Simulation summary

Sn₂Hg₂S₃Te (R3m) | LAK | theoretical energy gap: 0.49 eV
RbSbV₂O₆ (I4̄2m), at a pressure of 9 GPa | r²SCAN | cell parameter a: 5.329 Å | lattice constant c: 7.690 Å | density ρ: 6.160 g/cm^3 | ⟨dNN⟩: 2.031 Å | shortest center-to-vertex distance in the Rb coordination polyhedron: 2.601 Å | maximum distance from Rb to its first-shell neighbors: 2.835 Å
Ca₂OsBiO₆ (R3̄), ε_biax = -1% in the (0001) plane | HSE12 | magnetic moment: 0.30 μ_B/atom
tin monotelluride (SnTe) (Pm3̄m) | WC | average volume per atom: 27.7 Å^3/atom [experiment: SnTe (Fm-3m): volume = 31.55 Å³/atom (diffraction)]
AuAg (P4/nmm) | HSE06 (remark: doubtful) | mean carrier speed at the Fermi energy: 11.60 10⁵ m/s
WRh₇ (Fm3̄m) | r²SCAN | Poisson's ratio (Voigt–Reuss–Hill average): 0.262 | speed of sound (longitudinal, polycrystalline): 6.216 km s⁻¹ | transverse wave speed cT in a polycrystalline solid: 3.531 km s⁻¹ | θD from the mean sound velocity: 485.4 K
ScPd₂Sb (Immm) | PBEsol | theoretical energy gap: 0.00 eV
Au₃TaSe₄ (Imm2) | LDA (remark: doubtful: it includes the strain energy of another functional's geometry) | E − E(P4̄3m ordering): 144.7 meV atom⁻¹
monoclinic AlNbO4 (C2/m), +1.5% uniaxial strain along [010], other dimensions held | evGW0@PBEsol | theoretical energy gap: 6.12 eV
montroydite (HgO) (Pnma), -0.8% biaxial strain in the (010) plane | LMBJ | theoretical energy gap: 2.34 eV [experiment: unstrained HgO (Pnma): band gap = 1.9 eV (powder)]
BaAg₂GeSSe₃ (Cm) | r²SCAN | average volume per atom: 26.1 Å^3/atom
In₃Al₂N₂As₃ (R3m) | MACE-MPA-0 (machine-learned potential) | C44: 24.79 GPa | Poisson's ratio (Voigt–Reuss–Hill average): 0.338 | calculated Vickers hardness (empirical relation): 4.159 GPa | speed of sound (longitudinal, polycrystalline): 4.706 km s⁻¹ | transverse wave speed cT in a polycrystalline solid: 2.329 km s⁻¹ | θD from the mean sound velocity: 280.8 K